{"compound": "NiAs-type titanium monoselenide", "system": "Bi_Ti center, 1/18 substitution", "method": "SevenNet-0 (machine-learned potential)", "substitution energy [eV]": 3.8}
{"compound": "InRh5Sc4", "space_group": "P4/mmm", "method": "AM05", "calculated gap between filled and empty levels [eV]": 0.000}
{"compound": "Al6C3N2", "space_group": "R-3m", "system": "Te_N center, 1/8 substitution", "method": "DFT-r2SCAN", "remark": "doubtful: the k-mesh, or the interpolation on it, may be too coarse", "mean distance from the doped site to its 4 nearest neighbours [Å]": 2.426}
{"compound": "PdCaBaO3", "space_group": "C2/c", "method": "revTPSS", "remark": "doubtful: the gap is so narrow that the bands may be inverted", "hole mass (harmonic mean over directions) [m_e]": 1.964}
{"compound": "K4PtP2", "space_group": "R-3m", "system": "neutral Pt-on-P antisite, 28-atom cell", "method": "DFT (LDA)", "density of states within about 0.4 eV of the Fermi level [states/eV per atom]": 0.704}
{"compound": "ordered Cs0.5Rb0.5NaSe0.5S0.5", "space_group": "Imm2", "method": "MACE-MPA-0 (machine-learned potential)", "bulk modulus [GPa]": 22}
{"compound": "AlAu3Y4", "space_group": "Pmm2", "system": "Cd_Au center (site 1 of 3), 1/12 substitution", "method": "MACE-MPA-0 (machine-learned potential)", "substitution energy [eV]": 1.2}
{"compound": "Al2Te5", "space_group": "C2/m", "system": "two-dimensional crystal, N = 2 layers", "method": "HSE06+D3", "cleavage energy [J/m²]": 0.2}
{"compound": "ordered Rb2S0.5Se0.5", "space_group": "P4/mmm", "system": "neutral V_S center, 48 atoms per supercell, pure elements as reference", "method": "DFT-PBEsol", "defect formation energy [eV]": 3.6}
{"compound": "KAs", "space_group": "P212121", "method": "DFT-PBEsol", "volume [Å³ per atom]": 31, "experimental value": "volume 31.13 Å³/atom (293 K, diffraction)"}
{"compound": "Al2PdPtZr2", "space_group": "P-6m2", "system": "Ag_Pd center, 1/6 substitution", "method": "r2SCAN+SOC", "remark": "doubtful: the cells may differ in a second way, such as a distortion that only some of them made, so their differences needn't come from the stated change", "density of states within about 0.4 eV of the Fermi level [states/eV per atom]": 0.645}
{"compound": "Ag2LaMg(10-10) surface", "space_group": "P63/mmc", "system": "film thickness 8.3 Å", "method": "DFT-r2SCAN", "density of states within about 0.2 eV of the Fermi level [states/eV per atom]": 0.749}